Computed values

Crystal; Space group; Functional; Result; expt.
Fe3Ta2S8; Pbam; r2SCAN; "magnetization 0.28 T; spin polarization at EF -93 %"; -
V3Co5; Cmmm; r2SCAN; "magnetization 1.12 T; spin polarization at EF 19 %"; -
Y3Mn2Fe7; R-3m; r2SCAN; "magnetization 1.29 T; spin polarization at EF -40 %"; -
Gd2CrSbO7; Imma; r2SCAN+U; magnetization 0.86 T; Gd2CrSbO7 (alloy, Fd-3m): saturation moment per atom = 1.527 μB (1.8 K, magnetisation isotherm)
LaFe2Al; R3m; r2SCAN; "magnetization 0.58 T; spin polarization at EF 23 %"; -
Na3U2PuS6; C2/m; r2SCAN; "magnetization 0.45 T; spin polarization at EF 100 %"; -
Pt4Ag; I4/mmm; r2SCAN; "magnetization 0.18 T; spin polarization at EF -21 %"; -
V6GaAs; Pm-3; r2SCAN; "magnetization 0.12 T; spin polarization at EF -39 %"; -
BaLa3Ni2O8; Amm2; r2SCAN+U; magnetization 0.18 T; -
Cu2AsF6; C2/c; r2SCAN+U+rVV10; "magnetization 0.098 T; spin polarization at EF -100 %"; -
Ba2Sc2Mg15; R-3m; r2SCAN; "magnetization 0.039 T; spin polarization at EF 3 %"; -
MnTa2Se6; C2/m; r2SCAN+rVV10; "magnetization 0.22 T; spin polarization at EF 7 %"; -
EuThF6; Cmme; r2SCAN; magnetization 0.62 T; -
Ti2MoCo; P4/mmm; r2SCAN; "magnetization 0.074 T; spin polarization at EF 9 %"; -
HfTaFe4; F-43m; r2SCAN; "magnetization 1.04 T; spin polarization at EF -2 %"; -
Co2NiPd6; Fmmm; r2SCAN; "magnetization 0.66 T; spin polarization at EF -61 %"; -